Relaxed structures from a DFT study of Ir on Ga's site in GaP (F-43m)

They can include metastable forms and reference structures, such as a clean host or a free molecule. Learned potentials proposed many of the starting structures, and made any amorphous part.

A periodic cell (Ga26IrP27, net moment 2 μB), relaxed in HSE06:
54
Lattice="-8.178 0 8.178 0 8.178 8.178 -8.178 8.178 0" pbc="T T T"
Ga -5.461 5.449 0.014
Ga -2.683 0.01 2.685
Ga -5.444 2.711 2.733
Ga -8.164 5.445 2.721
P -4.089 4.087 4.089
P -6.813 6.817 4.082
P -9.53 9.542 4.079
Ga -2.736 2.712 5.444
Ga -5.448 5.463 5.449
Ga -8.175 8.178 5.447
Ga -5.495 0.01 5.492
Ga -8.186 2.735 5.466
Ga -0.017 5.445 5.456
Ga -10.906 5.459 5.452
P -6.812 4.098 6.813
P -9.541 6.819 6.815
P -4.079 6.82 6.813
P -12.28 9.54 6.827
P -6.81 9.539 6.812
P -9.547 12.244 6.809
Ir -8.172 0.013 8.183
Ga -10.886 2.731 8.17
Ga -5.467 2.734 8.183
Ga -2.716 5.45 8.161
Ga -8.178 5.457 8.178
Ga -10.909 8.177 8.181
Ga -5.446 8.178 8.176
Ga -8.177 10.896 8.178
P -9.543 4.098 9.544
P -12.277 6.819 9.543
P -6.814 6.819 9.542
P -15.021 9.51 9.522
P -9.545 9.539 9.545
P -4.075 9.542 9.53
P -6.808 12.246 9.548
P -12.266 12.272 9.544
P -9.449 14.989 9.457
Ga -8.173 2.738 10.894
Ga -10.909 5.463 10.906
Ga -5.448 5.462 10.905
Ga -13.638 8.198 10.899
Ga -8.18 8.178 10.908
Ga -10.907 10.905 10.91
P -9.543 6.818 12.274
P -12.265 9.543 12.269
P -6.826 9.543 12.279
P -14.986 12.273 12.268
P -9.545 12.272 12.269
P -12.265 15.018 12.268
Ga -10.892 8.199 13.638
Ga -13.624 10.904 13.627
P -9.507 9.505 15.019
P -12.265 12.271 14.992
P -15.084 14.988 15.076

A periodic cell (Ga26IrP27, charge -2), relaxed in HSE06:
54
Lattice="-8.178 0 8.178 0 8.178 8.178 -8.178 8.178 0" pbc="T T T"
P -4.089 4.081 4.089
P -6.812 6.799 4.069
P -9.526 9.54 4.06
Ga -8.171 8.172 5.43
Ga -10.916 10.868 5.446
Ga -5.455 5.458 5.464
Ga -8.156 13.631 5.487
P -6.817 4.077 6.821
P -9.546 6.822 6.814
P -4.053 6.804 6.814
P -12.309 9.541 6.831
P -6.804 9.532 6.81
P -9.553 12.239 6.802
Ga -5.512 13.645 8.145
Ir -8.173 0.113 8.183
Ga -8.177 5.452 8.179
Ga -10.936 8.172 8.184
Ga -5.419 8.174 8.171
Ga -13.666 10.901 8.248
Ga -8.179 10.898 8.178
Ga -10.845 13.644 8.207
P -9.357 15.006 9.39
P -9.538 4.077 9.537
P -12.303 6.804 9.541
P -6.808 6.825 9.542
P -9.552 9.531 9.548
P -4.046 9.541 9.526
P -12.26 12.29 9.545
P -15.007 9.507 9.558
P -6.803 12.24 9.552
Ga -10.801 16.316 10.81
Ga -10.903 5.459 10.89
Ga -13.655 8.223 10.891
Ga -8.186 8.171 10.927
Ga -16.295 10.913 10.886
Ga -10.922 10.911 10.921
Ga -5.442 10.869 10.908
Ga -13.609 13.645 10.918
Ga -8.202 13.632 10.867
P -9.546 6.8 12.287
P -12.265 9.53 12.268
P -6.829 9.54 12.297
P -14.976 12.289 12.272
P -9.552 12.286 12.265
P -12.265 15.058 12.269
Ga -10.877 8.227 13.644
Ga -13.607 10.91 13.616
Ga -10.924 13.64 13.616
Ga -8.24 10.907 13.653
Ga -13.732 16.315 13.724
P -9.521 9.502 14.986
P -12.272 12.288 14.993
P -15.177 15.004 15.143
Ga -10.864 10.898 16.284

A periodic cell (Ga26IrP27, charge -1, net moment 3 μB), relaxed in HSE06:
54
Lattice="-8.178 0 8.178 0 8.178 8.178 -8.178 8.178 0" pbc="T T T"
P -4.085 4.09 4.086
P -6.81 6.817 4.074
P -9.536 9.542 4.078
Ga -8.173 8.178 5.44
Ga -5.45 5.463 5.451
Ga -10.895 10.906 5.452
P -6.806 4.078 6.808
P -9.536 6.811 6.812
P -4.072 6.817 6.813
P -12.27 9.543 6.81
P -6.807 9.542 6.809
P -9.534 12.276 6.812
Ga -8.172 5.439 8.174
Ga -10.907 8.179 8.174
Ga -5.439 8.178 8.175
Ga -13.647 10.883 8.197
Ga -8.173 10.911 8.175
Ga -10.882 13.647 8.194
Ir -8.17 16.332 8.177
P -9.538 4.079 9.541
P -12.272 6.817 9.538
P -6.81 6.811 9.538
P -15.029 9.496 9.498
P -9.538 9.542 9.542
P -4.075 9.542 9.539
P -12.264 12.262 9.531
P -6.81 12.278 9.537
P -9.505 15.02 9.51
Ga -10.896 5.461 10.898
Ga -13.645 8.209 10.88
Ga -8.171 8.179 10.91
Ga -16.328 10.883 10.879
Ga -10.908 10.908 10.912
Ga -5.452 10.905 10.896
Ga -13.623 13.619 10.903
Ga -8.195 13.647 10.885
Ga -10.884 16.34 10.886
P -9.535 6.817 12.275
P -12.261 9.531 12.265
P -6.808 9.544 12.274
P -14.994 12.262 12.261
P -9.527 12.261 12.268
P -12.261 14.99 12.264
Ga -10.876 8.209 13.649
Ga -13.615 10.908 13.618
Ga -16.33 13.648 13.642
Ga -10.901 13.617 13.625
Ga -13.639 16.339 13.641
Ga -8.198 10.881 13.651
P -9.491 9.493 15.034
P -12.257 12.26 14.998
P -15.016 15.019 15.02
Ga -10.874 10.881 16.33
Ga -13.639 13.647 16.332

A periodic cell (Ga26IrP27, charge +2), relaxed in DD-RSH-CAM:
54
Lattice="-8.178 0 8.178 0 8.178 8.178 -8.178 8.178 0" pbc="T T T"
Ga -5.425 5.437 0.049
Ga -2.727 2.737 0.06
Ga -2.751 0.062 2.749
Ga -5.451 2.744 2.73
Ga -0.055 2.74 2.729
Ga -2.736 5.461 2.738
Ga -5.444 8.157 2.732
Ga -8.135 5.437 2.751
P -4.088 4.093 4.09
P -6.817 6.828 4.096
P -9.536 9.54 4.105
Ga -5.428 0.062 5.428
Ga -2.728 2.743 5.447
Ga -0.046 5.439 5.427
Ga -5.444 5.461 5.439
Ga -2.73 8.157 5.449
Ga -8.126 2.735 5.453
Ga -10.887 5.456 5.468
Ga -8.177 8.18 5.467
Ga -5.461 10.892 5.463
P -6.816 4.114 6.814
P -9.537 6.82 6.818
P -4.101 6.828 6.815
P -12.247 9.541 6.818
P -6.818 9.541 6.818
P -9.534 12.26 6.821
Ga -5.447 2.741 8.117
Ga -2.752 5.439 8.125
Ga -8.177 5.472 8.178
Ga -10.888 8.18 8.179
Ga -5.468 8.18 8.177
Ga -8.178 10.894 8.178
Ir -8.172 16.293 8.183
P -9.54 4.114 9.542
P -12.256 6.828 9.54
P -6.818 6.821 9.539
P -15.07 9.478 9.459
P -9.537 9.541 9.538
P -4.108 9.541 9.539
P -6.821 12.261 9.536
P -9.513 15.034 9.508
P -12.273 12.255 9.554
Ga -5.467 5.459 10.889
Ga -8.179 8.181 10.89
Ga -10.893 10.892 10.896
P -9.539 6.828 12.259
P -6.818 9.541 12.252
P -12.266 9.56 12.268
P -14.979 12.255 12.261
P -9.552 12.254 12.276
P -12.265 14.968 12.268
P -12.257 12.253 14.982
P -15.021 15.033 15.025
P -9.456 9.469 15.082

A periodic cell (Ga26IrP27), relaxed in DD-RSH-CAM:
54
Lattice="-8.178 0 8.178 0 8.178 8.178 -8.178 8.178 0" pbc="T T T"
Ga -2.701 0.04 2.702
Ga -2.698 5.384 2.703
Ga -8.17 5.519 2.701
Ga -8.139 10.851 2.732
Ga -5.363 8.132 2.817
P -4.086 4.07 4.092
P -6.792 6.794 4.128
P -9.529 9.537 4.112
Ga -2.808 8.139 5.367
Ga -5.478 0.04 5.475
Ga -5.474 5.384 5.482
Ga -10.907 5.461 5.45
Ga -8.167 8.166 5.468
Ga -10.893 10.912 5.464
Ga -5.46 10.923 5.462
P -6.838 4.006 6.835
P -9.53 6.798 6.826
P -4.12 6.799 6.797
P -12.247 9.537 6.828
P -6.818 9.551 6.821
P -9.536 12.291 6.817
Ga -2.734 10.859 8.132
Ir -8.181 0.213 8.175
Ga -8.177 5.412 8.179
Ga -13.66 5.52 8.19
Ga -2.692 5.521 8.166
Ga -10.889 8.166 8.189
Ga -5.465 8.168 8.17
Ga -13.631 10.847 8.216
Ga -8.175 10.926 8.181
P -9.414 15.133 9.428
P -9.518 4.007 9.519
P -6.824 6.799 9.532
P -4.105 9.54 9.528
P -9.535 9.551 9.537
P -12.253 12.292 9.533
P -6.815 12.293 9.544
P -12.23 6.795 9.564
P -14.922 9.355 9.622
Ga -5.45 5.459 10.905
Ga -8.185 8.168 10.89
Ga -10.895 10.923 10.894
Ga -5.459 10.912 10.895
P -9.559 6.799 12.234
P -6.826 9.541 12.248
P -9.54 12.3 12.246
P -12.266 9.588 12.267
P -14.997 12.294 12.283
P -12.268 15.015 12.267
Ga -8.224 10.862 13.615
Ga -8.187 5.521 13.66
P -9.619 9.394 14.904
P -12.286 12.299 14.997
P -15.109 15.133 15.117

A periodic cell (Ga26IrP27, charge -1, net moment 1 μB), relaxed in DD-RSH-CAM:
54
Lattice="-8.178 0 8.178 0 8.178 8.178 -8.178 8.178 0" pbc="T T T"
Ga -10.832 8.175 2.663
Ga -5.418 8.175 2.758
P -4.083 4.071 4.088
P -6.795 6.794 4.096
P -9.519 9.537 4.083
Ga -8.163 8.165 5.446
Ga -10.902 10.883 5.45
Ga -5.457 5.418 5.47
P -6.821 4.042 6.825
P -9.533 6.808 6.817
P -4.082 6.799 6.804
P -12.272 9.534 6.829
P -6.804 9.54 6.81
P -9.541 12.255 6.805
Ir -8.186 0.167 8.163
Ga -8.172 5.429 8.175
Ga -10.905 8.165 8.185
Ga -5.44 8.167 8.167
Ga -13.642 10.873 8.229
Ga -8.171 10.906 8.177
Ga -10.85 13.667 8.182
P -9.38 15.064 9.408
P -9.522 4.042 9.527
P -6.811 6.808 9.535
P -9.539 9.54 9.541
P -4.069 9.535 9.521
P -12.248 12.289 9.535
P -6.801 12.255 9.549
P -12.259 6.796 9.551
P -14.959 9.436 9.583
Ga -10.883 5.417 10.885
Ga -8.18 8.168 10.904
Ga -16.299 10.879 10.894
Ga -10.904 10.913 10.906
Ga -5.441 10.881 10.901
Ga -13.614 13.637 10.909
Ga -8.177 13.66 10.869
P -9.539 12.294 12.248
P -9.544 6.795 12.257
P -6.825 9.538 12.27
P -12.262 9.552 12.263
P -14.985 12.291 12.277
P -12.261 15.032 12.265
Ga -10.928 8.175 13.589
Ga -13.618 10.914 13.623
Ga -8.225 10.889 13.627
Ga -10.908 13.637 13.619
Ga -5.512 8.174 13.688
Ga -16.344 13.662 13.664
P -9.584 9.473 14.927
P -12.278 12.295 14.99
P -15.131 15.062 15.133
Ga -10.89 10.885 16.297
Ga -13.668 13.664 16.347

A periodic cell (Ga26IrP27, charge -2, net moment 2 μB), relaxed in DD-RSH-CAM:
54
Lattice="-8.178 0 8.178 0 8.178 8.178 -8.178 8.178 0" pbc="T T T"
P -4.088 4.082 4.09
P -6.807 6.797 4.092
P -9.541 9.536 4.088
Ga -8.172 8.17 5.445
Ga -5.471 5.423 5.476
Ga -10.893 10.906 5.464
P -6.824 4.028 6.827
P -9.536 6.803 6.82
P -4.088 6.798 6.811
P -12.269 9.537 6.815
P -6.814 9.545 6.817
P -9.538 12.296 6.817
Ir -8.187 0.19 8.17
Ga -8.178 5.414 8.178
Ga -10.911 8.17 8.184
Ga -5.443 8.171 8.174
Ga -13.644 10.85 8.24
Ga -8.176 10.929 8.18
Ga -10.852 13.693 8.227
P -9.434 15.108 9.449
P -9.529 4.028 9.532
P -12.264 6.798 9.549
P -6.819 6.803 9.537
P -9.54 9.545 9.541
P -4.083 9.537 9.542
P -12.257 12.281 9.53
P -6.814 12.297 9.542
P -14.962 9.445 9.578
Ga -10.881 5.423 10.884
Ga -13.608 8.187 10.927
Ga -8.182 8.171 10.911
Ga -16.295 10.851 10.893
Ga -10.911 10.919 10.913
Ga -5.462 10.904 10.893
Ga -13.623 13.619 10.911
Ga -8.225 13.69 10.859
Ga -10.865 16.32 10.868
P -9.545 6.798 12.267
P -12.267 9.548 12.267
P -6.813 9.537 12.271
P -15.002 12.282 12.276
P -9.531 12.283 12.256
P -12.267 15 12.268
Ga -10.926 8.188 13.607
Ga -13.621 10.919 13.623
Ga -8.238 10.858 13.636
Ga -10.911 13.617 13.624
Ga -16.307 13.692 13.679
Ga -13.668 16.321 13.668
P -9.584 9.471 14.944
P -12.278 12.283 15.005
P -15.09 15.108 15.096
Ga -10.894 10.858 16.294
Ga -13.678 13.692 16.309

A periodic cell (Ga26IrP27, charge -3, net moment 1 μB), relaxed in DD-RSH-CAM:
54
Lattice="-8.178 0 8.178 0 8.178 8.178 -8.178 8.178 0" pbc="T T T"
P -4.085 4.084 4.085
P -6.813 6.802 4.063
P -9.531 9.541 4.064
Ga -8.17 8.172 5.427
Ga -5.458 5.458 5.462
Ga -10.901 10.884 5.454
P -6.812 4.062 6.815
P -9.54 6.811 6.81
P -4.056 6.803 6.815
P -12.295 9.538 6.82
P -6.801 9.538 6.805
P -9.541 12.267 6.807
Ir -8.167 0.095 8.173
Ga -8.174 5.432 8.176
Ga -10.925 8.171 8.179
Ga -5.422 8.173 8.171
Ga -8.174 10.909 8.175
Ga -10.841 13.661 8.235
Ga -13.664 10.876 8.254
P -9.409 15.049 9.424
P -9.534 4.061 9.537
P -12.292 6.804 9.534
P -6.807 6.813 9.539
P -15.019 9.487 9.522
P -9.546 9.537 9.547
P -4.054 9.539 9.533
P -12.26 12.279 9.536
P -6.807 12.269 9.541
Ga -8.232 13.658 10.849
Ga -10.827 16.294 10.835
Ga -10.891 5.458 10.886
Ga -13.66 8.233 10.872
Ga -8.178 8.172 10.923
Ga -16.277 10.878 10.872
Ga -10.923 10.912 10.927
Ga -5.45 10.884 10.895
Ga -13.611 13.62 10.914
P -9.535 6.802 12.288
P -12.261 9.518 12.265
P -6.816 9.538 12.289
P -14.986 12.277 12.266
P -9.534 12.274 12.263
P -12.261 15.016 12.264
Ga -13.599 10.911 13.604
Ga -10.914 13.613 13.614
Ga -10.864 8.236 13.658
Ga -8.249 10.874 13.662
Ga -16.295 13.656 13.676
Ga -13.696 16.291 13.693
P -9.503 9.483 15.015
P -12.263 12.273 14.995
P -15.11 15.041 15.102
Ga -10.859 10.872 16.273
Ga -13.682 13.659 16.291

A periodic cell (Ga26IrP27, charge +1, net moment 1 μB), relaxed in DD-RSH-CAM:
54
Lattice="-8.178 0 8.178 0 8.178 8.178 -8.178 8.178 0" pbc="T T T"
Ga -5.448 5.474 0.028
Ga -2.725 0.056 2.723
Ga -5.454 2.742 2.723
Ga -0.013 2.711 2.724
Ga -2.717 5.434 2.722
Ga -8.151 5.473 2.73
Ga -5.411 8.152 2.766
P -4.086 4.087 4.089
P -6.806 6.816 4.109
P -9.531 9.542 4.108
Ga -2.762 8.16 5.413
Ga -5.452 0.056 5.45
Ga -2.721 2.743 5.454
Ga -5.455 5.433 5.457
Ga -10.896 5.459 5.458
Ga -8.171 8.177 5.467
Ga -5.458 10.909 5.459
P -6.825 4.072 6.82
P -9.535 6.812 6.819
P -4.106 6.819 6.807
P -12.245 9.542 6.822
P -6.816 9.55 6.819
P -9.534 12.278 6.818
Ga -2.723 5.479 8.146
Ir -8.178 0.049 8.176
Ga -5.454 2.71 8.158
Ga -8.177 5.449 8.177
Ga -10.887 8.176 8.183
Ga -5.465 8.178 8.173
Ga -8.175 10.912 8.178
Ga -2.726 10.891 8.185
P -9.531 4.071 9.531
P -12.245 6.816 9.549
P -6.818 6.813 9.535
P -14.994 9.423 9.539
P -4.106 9.545 9.532
P -9.535 9.55 9.537
P -12.264 12.271 9.54
P -6.817 12.278 9.538
P -9.465 15.07 9.48
Ga -5.457 5.46 10.895
Ga -8.181 8.178 10.888
Ga -10.894 10.908 10.896
P -9.545 6.82 12.249
P -6.823 9.545 12.248
P -12.267 9.571 12.265
P -14.99 12.273 12.268
P -9.543 12.276 12.262
P -12.265 14.997 12.266
Ga -8.204 5.479 13.629
Ga -8.171 10.893 13.624
P -9.539 9.445 14.987
P -12.269 12.275 14.99
P -15.053 15.071 15.066

A periodic cell (Ga26IrP27, charge -4), relaxed in DD-RSH-CAM:
54
Lattice="-8.178 0 8.178 0 8.178 8.178 -8.178 8.178 0" pbc="T T T"
P -4.089 4.099 4.088
P -6.816 6.817 4.059
P -9.548 9.543 4.073
Ga -8.175 8.176 5.43
Ga -5.469 5.47 5.469
Ga -10.891 10.912 5.468
P -6.812 4.047 6.812
P -9.54 6.806 6.815
P -4.057 6.816 6.819
P -12.287 9.543 6.81
P -6.808 9.551 6.809
P -9.539 12.311 6.819
Ir -8.178 0.012 8.181
Ga -8.179 5.412 8.177
Ga -10.926 8.177 8.18
Ga -5.429 8.178 8.176
Ga -8.177 10.937 8.178
Ga -13.674 10.846 8.27
Ga -10.849 13.688 8.267
P -9.542 4.047 9.545
P -12.297 6.816 9.538
P -6.818 6.808 9.537
P -15.068 9.451 9.471
P -4.066 9.542 9.547
P -9.546 9.551 9.547
P -12.273 12.272 9.531
P -6.816 12.313 9.537
P -9.469 15.085 9.48
Ga -10.887 5.469 10.886
Ga -8.18 8.178 10.926
Ga -13.679 8.272 10.853
Ga -16.266 10.843 10.864
Ga -10.931 10.923 10.935
Ga -5.466 10.911 10.885
Ga -13.627 13.601 10.909
Ga -8.262 13.688 10.851
Ga -10.873 16.283 10.878
P -9.537 6.816 12.298
P -12.265 9.522 12.268
P -6.808 9.544 12.284
P -15.002 12.272 12.261
P -9.527 12.268 12.273
P -12.27 14.964 12.266
Ga -13.6 10.923 13.602
Ga -10.91 13.595 13.622
Ga -10.851 8.275 13.683
Ga -8.271 10.841 13.674
Ga -16.27 13.688 13.685
Ga -13.661 16.283 13.658
P -12.26 12.268 15.008
P -9.458 9.447 15.07
P -15.061 15.088 15.062
Ga -10.854 10.842 16.261
Ga -13.684 13.689 16.267

A periodic cell (Ga26IrP27, net moment 2 μB), relaxed in DD-RSH-CAM with forces of up to 0.11 eV/Å left:
54
Lattice="-8.178 0 8.178 0 8.178 8.178 -8.178 8.178 0" pbc="T T T"
Ga -5.462 5.45 0.015
Ga -2.68 0.011 2.682
Ga -5.443 2.71 2.733
Ga -8.163 5.446 2.721
P -4.089 4.087 4.089
P -6.811 6.819 4.081
P -9.529 9.543 4.078
Ga -2.736 2.71 5.444
Ga -5.448 5.463 5.449
Ga -8.174 8.177 5.447
Ga -5.498 0.01 5.495
Ga -8.189 2.733 5.469
Ga -0.018 5.446 5.456
Ga -10.906 5.46 5.452
P -6.812 4.098 6.812
P -9.541 6.819 6.815
P -4.078 6.822 6.812
P -12.28 9.541 6.828
P -6.81 9.539 6.812
P -9.548 12.243 6.809
Ga -10.883 2.729 8.167
Ga -5.47 2.733 8.186
Ga -8.178 5.457 8.178
Ga -2.716 5.451 8.16
Ir -16.349 8.182 8.183
Ga -10.91 8.176 8.181
Ga -5.446 8.177 8.176
Ga -8.177 10.896 8.179
P -9.543 4.098 9.544
P -12.278 6.821 9.545
P -6.814 6.819 9.541
P -15.028 9.506 9.516
P -9.545 9.539 9.545
P -4.074 9.543 9.528
P -6.807 12.245 9.548
P -12.265 12.274 9.544
P -9.447 14.991 9.455
Ga -8.171 2.737 10.892
Ga -10.909 5.463 10.906
Ga -5.448 5.462 10.906
Ga -13.641 8.201 10.896
Ga -8.18 8.178 10.909
Ga -10.908 10.904 10.91
P -9.544 6.82 12.274
P -12.265 9.541 12.269
P -6.827 9.544 12.28
P -14.986 12.275 12.268
P -9.544 12.274 12.268
P -12.265 15.021 12.269
Ga -10.889 8.203 13.642
Ga -13.623 10.904 13.626
P -9.499 9.5 15.027
P -12.266 12.272 14.993
P -15.086 14.989 15.078

A periodic cell (Ga26IrP27, charge -2), relaxed in DD-RSH-CAM with forces of up to 0.13 eV/Å left:
54
Lattice="-8.178 0 8.178 0 8.178 8.178 -8.178 8.178 0" pbc="T T T"
P -4.089 4.082 4.088
P -6.812 6.799 4.068
P -9.525 9.542 4.058
Ga -8.17 8.172 5.429
Ga -10.917 10.865 5.446
Ga -5.455 5.458 5.465
Ga -8.157 13.632 5.489
P -6.817 4.077 6.82
P -9.546 6.823 6.814
P -4.052 6.804 6.814
P -12.312 9.542 6.833
P -6.803 9.533 6.809
P -9.555 12.237 6.801
Ga -5.515 13.647 8.146
Ir -8.173 0.109 8.183
Ga -8.177 5.45 8.179
Ga -10.936 8.172 8.185
Ga -5.418 8.173 8.17
Ga -8.179 10.898 8.178
Ga -10.842 13.646 8.207
Ga -13.67 10.9 8.252
P -9.353 15.01 9.386
P -9.538 4.076 9.538
P -12.304 6.804 9.54
P -6.808 6.826 9.542
P -9.552 9.532 9.548
P -4.043 9.543 9.524
P -12.259 12.292 9.543
P -15.013 9.501 9.553
P -6.802 12.239 9.553
Ga -10.797 16.316 10.807
Ga -10.903 5.459 10.889
Ga -13.658 8.223 10.89
Ga -8.186 8.171 10.927
Ga -16.291 10.912 10.883
Ga -10.923 10.911 10.922
Ga -5.441 10.866 10.908
Ga -13.608 13.647 10.919
Ga -8.202 13.633 10.864
P -9.546 6.799 12.288
P -12.265 9.527 12.268
P -6.83 9.542 12.299
P -14.977 12.291 12.272
P -9.551 12.288 12.264
P -12.264 15.064 12.269
Ga -10.874 8.227 13.647
Ga -13.606 10.91 13.615
Ga -10.924 13.64 13.616
Ga -8.244 10.906 13.657
Ga -13.736 16.315 13.727
P -9.514 9.495 14.992
P -12.273 12.29 14.996
P -15.182 15.008 15.146
Ga -10.86 10.897 16.28

A periodic cell (Ga26IrP27, charge -1, net moment 3 μB), relaxed in DD-RSH-CAM:
54
Lattice="-8.178 0 8.178 0 8.178 8.178 -8.178 8.178 0" pbc="T T T"
P -4.085 4.091 4.086
P -6.81 6.817 4.073
P -9.536 9.543 4.078
Ga -8.173 8.178 5.44
Ga -5.451 5.463 5.451
Ga -10.895 10.906 5.452
P -6.806 4.078 6.807
P -9.536 6.811 6.812
P -4.072 6.818 6.812
P -12.27 9.544 6.81
P -6.807 9.542 6.809
P -9.534 12.277 6.812
Ga -8.172 5.438 8.174
Ga -10.907 8.178 8.174
Ga -5.439 8.178 8.175
Ga -13.649 10.881 8.197
Ga -8.173 10.911 8.175
Ga -10.882 13.648 8.195
Ir -8.17 16.329 8.177
P -9.539 4.079 9.542
P -12.273 6.817 9.539
P -6.81 6.811 9.538
P -15.031 9.494 9.495
P -9.538 9.542 9.542
P -4.075 9.544 9.539
P -12.264 12.262 9.53
P -6.81 12.279 9.537
P -9.505 15.021 9.509
Ga -10.896 5.461 10.898
Ga -13.647 8.211 10.878
Ga -8.172 8.179 10.91
Ga -16.327 10.881 10.877
Ga -10.908 10.908 10.912
Ga -5.452 10.906 10.895
Ga -13.623 13.619 10.903
Ga -8.196 13.647 10.885
Ga -10.883 16.34 10.885
P -9.536 6.817 12.276
P -12.261 9.53 12.265
P -6.808 9.545 12.274
P -14.996 12.262 12.261
P -9.526 12.261 12.268
P -12.261 14.992 12.264
Ga -13.614 10.908 13.618
Ga -16.329 13.648 13.642
Ga -10.901 13.617 13.625
Ga -13.64 16.339 13.641
Ga -10.874 8.211 13.651
Ga -8.199 10.879 13.653
P -9.488 9.491 15.037
P -12.257 12.26 15
P -15.016 15.02 15.02
Ga -10.873 10.879 16.328
Ga -13.64 13.647 16.331
